Simulation summary

Task: estimate the PBE+D3(BJ) result for monoclinic CrI2 [No. 4] (ε_[100] = -2%, uniaxial).
Answer: longest Cr bond length in the first coordination shell 2.729 Å and mean ε_trans 0.550 %

Task: estimate the LDA result for tetragonal Al2AsSb [No. 115].
Answer: compression modulus 64 GPa

Q: What does PBE+D3(BJ) give for monoclinic BiSb3SeTe5 [No. 8] (+2.4% equibiaxial strain in (010))?
A: The lattice parameter a is 20.42 Å, the unit-cell edge length b is 4.202 Å, the c-axis lattice parameter is 7.561 Å, the density is 6.661 g/cm³, the nearest-neighbor distance averaged over all atoms is 2.987 Å and the shortest Sb–X distance (X in the first shell) is 2.832 Å.

Q: What does AM05 give for MgCoO2 [Pmn21] (+2% biaxial strain in the (010) plane, other dimensions held)?
A: The net magnetization is 0.75 Bohr magnetons per atom.

Task: estimate the LDA result for trigonal Sn5S8Se2 [No. 164] (P-3m1 atomic arrangement with 10% mixed pairs).
Answer: calculated minimum direct energy gap 1.119 eV

Q: What does PBE+D3 give for Zn4P2S [P4/mmm]?
A: The atomic volume is 17.7 Å³/atom.

Task: estimate the optB88-vdW result for PbHgTe2 [R-3m].
Answer: Debye temperature Θ_D from the average sound velocity 125.1 K

Q: What does rev-vdW-DF2 give for HfMoN2 [P-6m2]?
A: The calculated bandgap is 0.00 eV.

Task: estimate the PBEsol result for monoclinic WGeSi [No. 8] (ε_[100] = +1.2%, uniaxial).
Answer: atomic volume 14.3 Å³/atom

Task: estimate the rev-vdW-DF2 result for r-BN.
Answer: atomic volume 8.8 Å³/atom
In the lab, BN (F-43m) shows a volume of 5.91 Å³/atom (diffraction).

Task: estimate the SevenNet-0 (machine-learned potential) result for trigonal GaBNP [No. 156].
Answer: atomic volume 12.4 Å³/atom

Q: What does PBEsol give for hexagonal ScNi5 [No. 191]?
A: The atomic volume is 12.3 Å³/atom.
Experiment gives it a volume of 12.34 Å³/atom (diffraction).

Task: estimate the PET-OMat-S (machine-learned potential) result for hexagonal VWN2 [No. 194].
Answer: E_f -0.76 eV/atom

Task: estimate the CHGNet 0.3.0 (machine-learned potential) result for tetragonal CdHfAs2O8 [No. 119] (-1.6% equibiaxial strain in (001)).
Answer: atomic volume 12.4 Å³/atom

Q: What does PBE give for trigonal Pb6S5Se [No. 164] (+1.5% equibiaxial strain in (0001))?
A: The direction-averaged hole mass m_h (harmonic mean) is 0.154 mₑ, the energy relative to the unstrained structure is 2.881 meV/atom and the half-trace of the in-plane stress tensor (compression negative) is 1.126 GPa.

Q: What does PET-OMAD-S (machine-learned potential) give for cubic Cs [No. 229] (ε_[001] = -1.6%, uniaxial)?
A: The atomic volume is 111.4 Å³/atom.
Measurements on unstrained Cs (Im-3m) find a volume of 110.45 Å³/atom (5 K, diffraction).